DFT results

* ZnNi2IrSc2Hf2 (R-3m), periodic 2/2 multilayer: DFT-PBEsol density of states within about 0.4 eV of the Fermi level 0.739 states/eV per atom
* WZr2SiGe (P2/m), periodic 4/4 multilayer: PET-MAD-S 1.6 (machine-learned potential) volume 17.3 Å³/atom
* ordered SrCuAl0.5Ga0.5N (P4mm), periodic 1/1 multilayer: DFT-PBEsol formation energy -0.50 eV/atom
* HfWS4 (Cmm2): DFT (LDA) (remark: doubtful: it includes the strain energy of another functional's geometry) formation energy -1.15 eV/atom
* GaHf4Ge (P4/mbm), periodic 2/2 multilayer: DFT-PBEsol formation energy -0.58 eV/atom
* RbCN (R3m): mTASK median energy of the optical transitions 14.25 eV
* CoWTiNb (P4mm): DFT-r2SCAN density of states within about 0.4 eV of the Fermi level 0.843 states/eV per atom
* SrO (strontium oxide) (P6_3/mmc): DFT-HSE06 shear modulus (Hill average) 48.08 GPa, Young's modulus (Hill average) 122.3 GPa, elastic constant C11 157.0 GPa, elastic constant C12 67.28 GPa, elastic constant C13 29.42 GPa, elastic constant C33 239.4 GPa; vs measured: SrO (Fm-3m): shear modulus 58.1 GPa (298 K), Young's modulus 146.9 GPa (240 K, Hill average of single-crystal elastic constants)
* ordered LiTa0.5Nb0.5FeSn (Pmn2_1), periodic 2/2 multilayer: DFT (LDA) (remark: doubtful: it includes the strain energy of another functional's geometry) formation energy -0.32 eV/atom
* AlNiPdHf (F-43m): MACE-MPA-0 (machine-learned potential) volume 15.4 Å³/atom
* SnMg2SrGe (I4mm), periodic 3/3 multilayer: PET-OMat-S (machine-learned potential) volume 26.2 Å³/atom
* In2Cd2AgNaS6 (Pm), periodic 1/1 multilayer: LAK (remark: doubtful: it includes the strain energy of another functional's geometry) formation energy -0.93 eV/atom
* RuV5 (Cmmm): PET-MAD-S 1.6 (machine-learned potential) volume 13.2 Å³/atom
* ordered TaAs0.5P0.5 (Imm2), periodic 3/3 multilayer: TASK density of states within about 0.4 eV of the Fermi level 0.157 states/eV per atom
* RhNiCs2S4 (P2/m), periodic 1/1 multilayer: HISS net magnetic moment 0.12 μB/atom
* MnRb2Br2Cl2 (I4/mmm), periodic 1/1 multilayer: DFT (LDA) (remark: not the ground state) net magnetic moment 0.71 μB/atom
* ordered Ta0.5Nb0.5S2 (P-6m2), periodic 1/1 multilayer: DFT (LDA) calculated band gap 0.00 eV
* AlB2-type chromium diboride: BEEF-vdW calculated band gap 0.00 eV; vs measured: band gap 0 eV (a metal, no gap)
* Cu3KCsRbP2 (R3m), periodic 1/1 multilayer: WC (remark: doubtful: it includes the strain energy of another functional's geometry) formation energy -0.28 eV/atom
* CoNiCuSn (Amm2), 1 + 1 superlattice: DFT (LDA) (remark: doubtful: it includes the strain energy of another functional's geometry) formation energy -0.06 eV/atom
* Cu4Pt3Pd3 (P2/c), periodic 2/2 multilayer: DFT-PBEsol density of states within about 0.4 eV of the Fermi level 0.839 states/eV per atom, shear modulus (Hill average) 73.79 GPa, Young's modulus (Hill average) 198.6 GPa, Poisson's ratio (Hill average) 0.345, longitudinal speed of sound in a polycrystal 4.695 km/s, transverse speed of sound in a polycrystal 2.281 km/s
* ordered Sc2MnFeSi1.5Ge0.5 (Pm), periodic 4/4 multilayer: HSEsol calculated band gap 0.00 eV
* ordered CaHf0.5Ti0.5Sb2 (P2_1/m), periodic 2/2 multilayer: r²SCAN-L calculated band gap 0.00 eV
* SrPdAu4 (P-6m2): DFT-r2SCAN formation energy -0.54 eV/atom